With RPA@r2SCAN, we obtain for rhombohedral VSiO₂ (R-3m) a ΔEf of -1.78 eV atom⁻¹. Calculations on tetragonal Mn₃Zr₅ (P4/mmm) with GGA-PBEsol yield a power reflection coefficient at 589 nm of 60.05 %, a n(589 nm) of 4.052, an imaginary part of the refractive index at 589 nm of 3.880, a n(193 nm) of 0.812 and an imaginary part of the refractive index at 193 nm of 2.654. With PET-OMat-S (machine-learned potential), we obtain for monoclinic SnGe₅Se₆ (P2/m) a ΔEf of -0.24 eV atom⁻¹. Calculations on monoclinic In₅Br₄I (C2/m) (applied [001]–[010] shear of +3.6%) with GLLB-SC yield a calculated direct gap Eg,dir of 2.266 eV. With GGA-PBEsol, we obtain for orthorhombic InPS₃ (Immm) a V/N of 22.6 Å³ per atom. Calculations on CsCl-type strontium telluride (Pm-3m) with HSE yield a calculated bandgap of 1.06 eV. When SrTe (Fm-3m) is measured, the smallest direct gap is 3.6 eV (optical spectroscopy). Calculations on HfTi4S10 (P-3m1) (+1.5% biaxial strain in the (0001) plane) with rev-vdW-DF2 (remark: doubtful: the gap is so narrow that the bands may be crossed or inverted) yield a calculated direct gap Eg,dir of 0.304 eV. With MS-PBEl, we obtain for trigonal SnSTe (P3m1) a DOS near EF (about ±0.2 eV) of 0.275 states/eV per atom. Calculations on C6H16Al2Cl4N2 (P-1) (-1% uniaxial strain along [010]) with HSE06+D3 yield a longest Cl–neighbour distance in the first coordination sphere of 2.114 Å. With r2SCAN+D3(BJ), we obtain for orthorhombic VNbMo₂Se₈ (Pmm2) a magnetic moment per atom of 0.12 μB per atom. With rMGGAC, we obtain for tetragonal CdMgLi₂P₂ (P-4m2) a reciprocal of the direction-averaged inverse hole effective mass of 0.388 mₑ. With r²SCAN, we obtain for AlGaB4 (Fddd) a ΔEf of 0.20 eV atom⁻¹. With r2SCAN+rVV10, we obtain for monoclinic Mo₂SnS₄Te₂ (Cm) a ΔEf of -0.56 eV atom⁻¹. With HSE06+D3, we obtain for orthorhombic indium selenide chloride (InSeCl) (Pmmn) (lattice fixed to that of ScSeCl) an average nearest-neighbour interatomic distance of 2.607 Å and an In-site bond length averaged over the 6 nearest neighbours of 2.653 Å. With RS-DDH, we obtain for C24H18NPS (P-1) a calculated bandgap of 4.88 eV. Calculations on rhombohedral In₄TlI₅ (R-3m) with vdW-DF3-opt2 (remark: doubtful: it includes the strain energy of another functional's geometry) yield a ΔEf of -0.73 eV atom⁻¹.